First-principles data

## Cr2CP2 (space group C2/m), on the lattice of V2CP2
rVV10 results
mean nearest-neighbour distance: 2.205 Å
average distance from the Cr site to its 3 nearest neighbors: 2.042 Å

## cubic spinel In2CdO4, +1% uniaxial strain along [001]
vdW-DF-cx results
cell volume per atom: 14.3 Å^3/atom
experimental value: unstrained In2CdO4 (Fd-3m): volume = 13.75 Å³/atom (diffraction)

## InPd3Pt4 (space group I4/mmm)
AM05 results
cell volume per atom: 15.2 Å^3/atom

## Zn5S4Te (space group P3m1), -3% uniaxial strain along [1-100]
PET-OMAD-S (machine-learned potential) results
wavenumber of the lowest-lying optical phonon at the Brillouin zone centre (negative if imaginary): 21.11 1/cm

## Si2Se3 (space group R-3m)
hybrid DFT (HSE06) results
calculated bandgap energy: 0.00 eV

## La2SrIn (space group P4/mmm)
PBEsol+D3(BJ)+SOC results
remark: doubtful
near-Fermi-level density of states (DOS, window half-width ≈ 0.2 eV): 1.581 states/eV per atom

## 3R-WS2 (space group R3m), +4.5% biaxial strain in the (0001) plane, other dimensions held
HSE12s results
calculated direct band gap: 1.620 eV
experimental value: unstrained WS2 (3R, R3m): smallest direct gap = 2.06 eV (77 K, A exciton transition energy, exciton binding not added)

## VTi3C2Si2 (space group Pmm2)
optB86b-vdW results
near-Fermi-level density of states (DOS, window half-width ≈ 0.2 eV): 0.616 states/eV per atom

## MoK2Cl4Br2 (space group I4/mmm)
DFT (PBEsol) results
near-Fermi-level density of states (DOS, window half-width ≈ 0.2 eV): 0.555 states/eV per atom
spin polarization around the Fermi energy: 100 %
maximum local spin moment: 1.423 μB

## Mg7CaO8 (space group P3m1)
hybrid DFT (HSE06) results
formation energy from the elements: -2.74 eV atom⁻¹

## Nb2HfO7 (space group Pa-3), on the lattice of HfV2O7
DFT (PBEsol) results
calculated bandgap energy: 3.94 eV

## Sc4N2O3 (space group C2/m)
MACE-MPA-0 (machine-learned potential) results
bulk modulus K: 146 GPa

## Ca3WO6 (space group P21/c), -1.2% biaxial strain in the (100) plane
hybrid DFT (HSE06) results
a-axis length: 5.555 Å
unit cell dimension b: 5.738 Å
c: 9.595 Å
volumetric mass density: 5.245 g cm⁻³
mean nearest-neighbour distance: 2.026 Å
minimum first-shell coordination distance d_min of Ca: 2.252 Å
experimental value: Ca3WO6 (P21/c): a = 5.546, b = 5.809 Å (powder X-ray diffraction, on the paper's own axes)

## PtSBr2 (space group P21/m)
rVV10 results
bulk modulus K: 25 GPa

## ZnCu2I4 (space group I-42m)
DFT (r2SCAN) results
formation energy from the elements: -0.55 eV atom⁻¹

## HgZn3Se3Te (space group Pmm2)
PET-OMAD-S (machine-learned potential) results
formation energy from the elements: -0.47 eV atom⁻¹